spin-polarised G₀W₀@HSE06 gives rhombohedral La2NiMnO6 (start: HSE06) an energy of the lowest unoccupied d state relative to the CBM (G0W0 on HSE06) of 0.00 eV.

r²SCAN+U+rVV10 predicts that CoMo(OH)6 in P21 has a density ρ of 3.86 g/cm3 and a ΔE vs. competing phases of 4 meV per atom.

derived from the RPA on formation and cohesion (on PBEsol's orbitals) gives LaYO3 in R3c, No. 161 a RPA formation energy per O atom of -6.13 eV.

r²SCAN predicts that Li2Ni3PdGe2 in R3m, No. 160 has a net magnetic moment μ of 0.00 μ_B/atom.

PBE predicts that Sc3Ti3Al2Ge2 in Pmm2, No. 25 has an E_f of -0.57 eV per atom.

r²SCAN gives HfNi4As2 in P42/mnm, No. 136 a mean atomic volume of 13.0 Å3/atom.

the Hubbard-I limit (on PBEsol, with multiplets scaled to measurement) predicts that YbBiO4 in P2/c has a charge transfer energy ΔCT from the occupied bands to the 4f shell of 4.2 eV and a Hubbard-I lanthanide valency of 3.

r²SCAN predicts that Mn6Fe3Si3O16 in C2, No. 5 (remark: the magnetic order is undecided) has a net magnetic moment μ of 0.00 μ_B/atom.

r²SCAN+rVV10 gives Li2CdCl4 in C2, No. 5 a net magnetic moment μ of 0.00 μ_B/atom.

HSEsol gives SrH2 in P6/mmm, No. 191 a mean atomic volume of 12.3 Å3/atom. Measurements on SrH2 (Pnma) find a volume of 14.93 Å³/atom (293 K, diffraction).

r²SCAN gives LiAc2BiO6 in P21/c, No. 14 a mean atomic volume of 14.3 Å3/atom.

r²SCAN+rVV10 gives wurtz-stannite Li2CdSnS4 a density ρ of 3.45 g/cm3, a ΔE vs. competing phases of -12 meV per atom and a cohesion energy of 3.55 eV per atom.